Simulation summary

crystal  symmetry  case  experimental value  theory  remark  result
FeNi5As  P4/mmm  at 7.5 GPa  -  LDA  -  magnetic moment 0.65 μB/atom
Ce2O2S  P-3m1  (0001) biaxial strain, ε = +3%  unstrained Ce2O2S (P-3m1): a = 4.005 Å (powder XRD), density = 6.01 g/cm³ (X-ray)  PBEsol  -  lattice constant a 4.024 Å; cell parameter along the c axis 6.530 Å; density ρ 6.242 g cm⁻³; mean nearest-neighbor separation 2.417 Å; shortest S–neighbor distance in the first coordination shell 2.955 Å; longest S–X distance (X = first-shell neighbor) 2.955 Å
C8H6N2S6  P2_1/c  -  volume = 13.60 Å³/atom (150 K, diffraction)  HSE06+D3(BJ)  -  cell volume per atom 13.4 Å³/atom
TiVB2  Pmc2_1  at 5 GPa  -  PBEsol  -  DOS near EF (about ±0.2 eV) 0.421 states/eV per atom
Ga3B5N7P  P3m1  -  -  HSE06  -  theoretical band-gap energy 1.31 eV
SrAgAl3Ga3  P4mm  -1.5% biaxial strain parallel to (100), zero out-of-plane strain  -  optB88-vdW  -  DOS near EF (about ±0.2 eV) 0.234 states/eV per atom
Al7PBi2Sb4  R3m  -  -  r²SCAN  -  theoretical direct gap Eg,dir 0.160 eV
MgZn4O5  Immm  (001) biaxial strain, ε = +2%  -  PBEsol  -  strain energy per atom 7.148 meV/atom; average in-plane stress (tensile positive) 6.063 GPa
CaWAs3  C2/m  -  -  PBEsol  -  DOS near EF (about ±0.2 eV) 0.417 states/eV per atom
Cd4SeSTe2  Aem2  -  -  WC  -  theoretical direct gap Eg,dir 0.505 eV
WRh4Al3  I4/mmm  -  -  r²SCAN  -  DOS near EF (about ±0.2 eV) 0.808 states/eV per atom
Lu2ScCuO6  P-1  -  -  r²SCAN  -  energy at which optical absorption first reaches 10 per micrometre 1.630 eV; R at 589 nm 26.45 %; RI at 589 nm 2.490; imaginary refractive index (589 nm) 1.167; RI at 193 nm 2.220; imaginary refractive index (193 nm) 0.651
TiSi2 (titanium disilicide)  P6_422  -  TiSi2 (Fddd): band gap = 0 eV (a metal, no gap)  WC  -  theoretical band-gap energy 0.00 eV
LiAgIn2Se4  I-4  -  -  GLLB-SC  -  harmonic average of the effective mass of holes over crystal directions 0.570 mₑ
K2PtCl6 (potassium chloroplatinate)  P4/mnc  -  -  rSCAN  doubtful  CBM effective mass 0.74 mₑ
KLaTi2O6  C2/m  -  -  r²SCAN  -  formation energy -3.29 eV per atom
Fe3PtPdNi7  Pmmm  -  -  SevenNet-l3i5 (machine-learned potential)  -  cell volume per atom 11.9 Å³/atom
Ca5Al4Sn  P4/mmm  -  -  HSE06  -  cell volume per atom 26.2 Å³/atom
Ru7Al3  C2/m  -  -  r²SCAN+SOC  doubtful: it includes the strain energy of another functional's geometry  formation energy -0.24 eV per atom
half-Heusler YNiSb  -  -  -  HSE06  -  theoretical band-gap energy 0.47 eV
Ir2Sn2SeS  Pc  (010) biaxial strain, ε = +1.2%  -  PBEsol  -  CBM effective mass 2.01 mₑ
Nb2PtCo3  R-3m  uniaxial strain ε = -1% along [1-100]  -  MACE-MPA-0 (machine-learned potential)  -  cell volume per atom 13.7 Å³/atom
MgZnLa2In2  Cmcm  -  -  SCAN+rVV10  -  theoretical band-gap energy 0.00 eV
In2AlBSb4  Amm2  -  -  mTASK  -  R at 589 nm 32.59 %; RI at 589 nm 3.521; imaginary refractive index (589 nm) 0.674; RI at 193 nm 1.228; imaginary refractive index (193 nm) 2.488
NbV3Mo2Si2  Pmm2  uniaxial strain ε = +1.5% along [010]  -  r²SCAN  -  cell volume per atom 14.1 Å³/atom
In4Sb3Se  Cmmm  -  -  PBEsol  -  DOS near EF (about ±0.2 eV) 0.500 states/eV per atom
SiN2  Pa-3  -  -  LDA  -  theoretical direct gap Eg,dir 5.727 eV
Ru2Hf2C3  C2/m  -  -  r²SCAN  -  cell volume per atom 12.4 Å³/atom
Ca6SO2F6  P-31m  -  -  SevenNet-l3i5+D3(BJ) (machine-learned potential)  -  elastic modulus C44 50.71 GPa; Poisson's ratio (Voigt–Reuss–Hill average) 0.264
V2S5  P21/m  -0.5% uniaxial strain along [010]  unstrained V2S5 (phase not stated): density = 3 g/cm³ (288 to 298 K)  r²SCAN+D3(BJ)  -  lattice constant a 7.514 Å; b-axis length 4.444 Å; cell parameter along the c axis 8.397 Å; density ρ 3.108 g cm⁻³; mean nearest-neighbor separation 2.149 Å; shortest V–neighbor distance in the first coordination shell 2.027 Å
Au3Ni5  I-4m2  spins ferromagnetic  -  HISS  -  DOS near EF (about ±0.4 eV) 0.252 states/eV per atom; spin polarization near the Fermi level -13.60 %; max. atomic spin moment ms 0.950 μ_B
TiCo2NiSi5  P3m1  uniaxial strain ε = +0.8% along [11-20]  -  MACE-MPA-0 (machine-learned potential)  -  cell volume per atom 13.6 Å³/atom